Calculated properties

## Zn2CdGa2GeO8 (space group Cm)
PBE results
remark: doubtful
hole effective mass (harmonic mean over directions): 2.432 m_e

## Cu2O (space group Pn-3m), +2% uniaxial strain along [111]
rigid-ion Morse (force field) results
atomic volume: 13.0 Å^3/atom
expt.: unstrained Cu2O (Pn-3m): volume = 12.96 Å³/atom (diffraction)

## calcium digermanide (space group Cmmm)
PBE results
calculated Eg: 0.00 eV

## monoclinic rubidium tantalate, +3.6% uniaxial deformation along [010], cell otherwise fixed
PBEsol results
remark: doubtful
CBM effective mass: 2.70 m_e

## InGaPBi (space group R3m)
PBE results
theoretical density: 5.930 g/cc
average nearest-neighbor distance ⟨dNN⟩: 2.538 Å
a: 4.378 Å
lattice parameter c: 21.48 Å
mean Bi-site bond distance (CN = 4): 2.784 Å

## InGaS2, sheet, +1% uniaxial strain along a shortest lattice vector
CHGNet 0.3.0 (machine-learned potential) results
strain energy per atom: 0.298 meV atom⁻¹
in-plane uniaxial stress (+ tensile, − compressive): 0.323 N/m

## double perovskite strontium magnesium tungstate (space group I4/m)
PBE results
mean electronic dielectric constant ε∞: 4.341
orientationally averaged refractive index in the long-wavelength limit: 2.083
extraordinary minus ordinary refractive index: 0.014
lowest zone-centre optic mode frequency (negative when imaginary): -25.82 cm⁻¹

## zinc silicate-II, +3.6% [001] uniaxial strain
PBEsol results
atomic volume: 11.4 Å^3/atom
expt.: unstrained Zn2SiO4 (R-3): volume = 12.52 Å³/atom (diffraction)

## LaCuS2 (space group P21/c), -1% [010] uniaxial strain
SevenNet-0 (machine-learned potential) results
atomic volume: 20.7 Å^3/atom
expt.: unstrained LaCuS2 (P21/c): volume = 20.70 Å³/atom (diffraction)

## Ge6SeTe5 (space group Cm), under biaxial strain of -1% in the (001) plane
PBEsol results
atomic volume: 25.1 Å^3/atom

## Fe2BiAsO6 (space group R3), under biaxial strain of +2% in the (0001) plane
PBEsol results
strain perpendicular to the (0001) plane: -1.352 %

## Zn2SSe (space group P-4m2), under biaxial strain of +1.5% in the (001) plane
PBEsol results
strain energy per atom: 2.014 meV atom⁻¹
average in-plane stress (tensile positive): 1.174 GPa

## MgHfTa2O8 (space group P2)
r2SCAN results
atomic volume: 11.6 Å^3/atom

## PbZnSe2 (space group R-3m)
PBE results
DOS within ~0.2 eV of EF: 0.038 states/eV per atom

## Sc3AlO6 (space group R-3)
r2SCAN results
theoretical density: 3.914 g/cc
average nearest-neighbor distance ⟨dNN⟩: 1.990 Å
a: 5.193 Å
lattice parameter c: 28.11 Å
mean Sc-site bond distance (CN = 6): 2.123 Å

## B4N3P (space group Amm2)
r2SCAN results
remark: doubtful
hole effective mass (harmonic mean over directions): 0.452 m_e

## germanium tetrafluoride (space group I4/mmm), P = 2 GPa
r²SCAN+D3(BJ) results
remark: doubtful
lattice parameter c: 7.583 Å

## TiCoSi (space group P-62m), -1.2% biaxial strain in the (11-20) plane
PBE results
DOS within ~0.2 eV of EF: 0.783 states/eV per atom
strain energy per atom: 4.386 meV atom⁻¹
average in-plane stress (tensile positive): -4.238 GPa

## cesium hexabromostannate (space group Fm-3m), constrained to the Cs2SnI6 lattice
LDA results
remark: without LO-TO splitting
highest optical phonon frequency at Γ: 193 cm⁻¹

## B2NP (space group R3m), +2.4% uniaxial strain along [0001]
rev-vdW-DF2 results
atomic volume: 9.0 Å^3/atom

## Na3LiO2 (space group Pn-3m)
r2SCAN results
a: 5.328 Å
theoretical density: 2.370 g/cc
average nearest-neighbor distance ⟨dNN⟩: 2.307 Å

## Pb2SnZr3O9 (space group P4/mmm)
MACE-MPA-0 (machine-learned potential) results
remark: without LO-TO splitting
highest optical phonon frequency at Γ: 746 cm⁻¹

## P4Te3 (space group R-3m)
r²SCAN+rVV10 results
heat of formation: 0.26 eV atom⁻¹

## rhombohedral perovskite lanthanum manganite, NSP calculation
HSE06 results
calculated min. direct gap: 0.519 eV